First-principles data

When V2GaC MAX phase ((10-10) in-plane biaxial strain of -2.4%) is calculated with HSE06 hybrid DFT, the volume per atom is 11 Å³ per atom.

We ran SG4 on Ag3AlGa2S6 (silver aluminum gallium sulfide) [P31c, No. 159] (uniaxially strained by +0.8% along [11-20]) and found that its theoretical direct gap E_g,dir is 1.264 eV.

We ran vdW-DF-cx on Ga2Se2S [R3m, No. 160] and found that its volume per atom is 23 Å³ per atom.

When VGe2 (vanadium germanide) [P6_222, No. 180] is calculated with MS-PBEl, the DOS within ~0.2 eV of E_F is 0.619 states/eV per atom.

We ran DFT (PBEsol) on a 2D sheet of Sb4SSeTe4 (uniaxial Δa/a_0 = -2%, with a the shortest lattice vector) and found that its hole eff. mass (directional harmonic avg.) is 0.271 m_0, its strain energy per atom is 2.250 meV atom⁻¹ and its uniaxial membrane stress (negative in compression) is -1.224 N/m.

When Mn3Cu5 intermetallic [P2/m, No. 10] is calculated with DFT (PBEsol), the isotropic aggregate V_S is 2.721 km s⁻¹ and the Debye temperature from elastic constants is 398.1 K.

We ran DFT-LDA on Ta2W3Co4 intermetallic [P-3m1, No. 164] (remark: doubtful: it includes the strain energy of another functional's geometry) and found that its heat of formation is 0.1 eV per atom.

When Ge2Ga2S5 [P-3m1, No. 164] is calculated with OFR2 (remark: doubtful: it includes the strain energy of another functional's geometry), the heat of formation is -0.4 eV per atom.

We ran HSE06+D3(BJ) on VF4 (vanadium fluoride) [P2_1/c, No. 14] (ferromagnetic) and found that its magnetic moment per atom is 0.2 μB/atom.

We ran optB86b-vdW on NpPd5Al2 intermetallic [I4/mmm, No. 139] (remark: not the ground state) and found that its theoretical band gap is 0.0 eV. When it is measured, the band gap is 0 eV (a metal, no gap).

When C4F6 [R-3m, No. 166] ((0001) in-plane biaxial strain of +2%) is calculated with HSE06+D3, the theoretical band gap is 7.7 eV.

When B2 CoGa [Pm-3m, No. 221] (uniaxially strained by +2.4% along [001]) is calculated with DFT-LDA, the volume per atom is 11 Å³ per atom. As measured, unstrained CoGa (Pm-3m) has a volume of 11.98 Å³/atom (diffraction).

We ran HSE06+D3(BJ) on VMoS4 [C2/m] and found that its heat of formation is -1.1 eV per atom.

We ran PBEsol+D3(BJ) on C4H5F3O3 [P-1, No. 2] (under 6 GPa pressure) (remark: doubtful) and found that its electron band mass is 4.50 m_0.

When As4S3 [R-3m, No. 166] is calculated with SevenNet-l3i5 (machine-learned potential) (remark: doubtful: it includes the strain energy of another functional's geometry), the heat of formation is 0.0 eV per atom.

We ran EAM (force field) on Co5NiCu intermetallic [I4mm, No. 107] and found that its lowest q = 0 optical phonon frequency ν_opt (minus sign if imaginary) is 85.88 cm^-1.

We ran HSE12s on B2 CoFe and found that its magnetic moment per atom is 2.5 μB/atom. In experiments on it, the saturation moment per atom is 2.42 μB (ordered alloy).

We ran r2SCAN+D3(BJ) on C20H14N4 [P-1] (at 3 GPa) and found that its hole eff. mass (directional harmonic avg.) is 1.549 m_0.

We ran rVV10 on Ga7AlS8 (gallium aluminum sulfide) [P3m1, No. 156] and found that its heat of formation is -0.8 eV per atom.

When RbLiPtF6 [P312] is calculated with AM05, the second-order elastic constant C33 is 35.56 GPa, the second-order elastic constant C44 is 11.24 GPa, the isotropic Poisson ratio (VRH) is 0.304, the isotropic aggregate V_P is 2.851 km s⁻¹, the isotropic aggregate V_S is 1.514 km s⁻¹ and the Debye temperature from elastic constants is 194.9 K.

We ran SevenNet-0 (machine-learned potential) on La5LuAs6 (lanthanum lutetium arsenide) [C2/m, No. 12] and found that its Hill shear modulus is 27.33 GPa, its VRH-averaged elastic modulus E is 71.73 GPa, its isotropic Poisson ratio (VRH) is 0.312, its isotropic aggregate V_P is 3.940 km s⁻¹, its isotropic aggregate V_S is 2.060 km s⁻¹ and its Debye temperature from elastic constants is 225.0 K.

When triclinic Ag2Mo2O7 ((100) biaxial strain, ε_∥ = +2%, ε_⊥ = 0) is calculated with r2SCAN meta-GGA (remark: doubtful), the hole eff. mass (directional harmonic avg.) is 2.216 m_0.

When KPF6 [R-3, No. 148] is calculated with HSE06 hybrid DFT, the theoretical direct gap E_g,dir is 9.741 eV and the hole eff. mass (directional harmonic avg.) is 4.464 m_0.

When Ca2MgPt4Ge3 (calcium magnesium platinum germanide) [P-4m2, No. 115] ((110) in-plane biaxial strain of -1%) is calculated with PET-OMat-S (machine-learned potential), the strain energy per atom is 0.507 meV atom⁻¹ and the avg. in-plane stress (+ = tension) is -0.322 GPa.

We ran rSCAN on CsAu2Br3 (cesium gold bromide) [Cmcm, No. 63] and found that its electron band mass is 0.41 m_0.

When Cs5AuAsP [R-3m, No. 166] (ordered R-3m structure with 0% unlike-atom pairs) is calculated with MGGAC, the theoretical band gap is 1.3 eV.

When NiCu6Al intermetallic [P4/mmm, No. 123] is calculated with EAM (force field), the second-order elastic constant C44 is 45.13 GPa, the isotropic Poisson ratio (VRH) is 0.360, the isotropic aggregate V_P is 4.110 km s⁻¹, the isotropic aggregate V_S is 1.922 km s⁻¹ and the Debye temperature from elastic constants is 278.8 K.

We ran HSE06+D3(BJ) on SiSSe [Pmm2, No. 25] and found that its theoretical band gap is 1.4 eV.

We ran DFT (PBEsol) on ZnPb4SSe4 [I4/m] and found that its hole eff. mass (directional harmonic avg.) is 0.228 m_0.

When LuFe2CoC (lutetium iron cobalt carbide) [P4/mmm, No. 123] is calculated with r2SCAN+rVV10, the magnetic moment per atom is 1.1 μB/atom.

When MoW2Se3Te3 [P3m1, No. 156] is calculated with r2SCAN+rVV10, the DOS within ~0.2 eV of E_F is 0.338 states/eV per atom.

We ran r2SCAN meta-GGA on SiW2AlC2 [P6_3/mmc, No. 194] and found that its volume per atom is 11 Å³ per atom.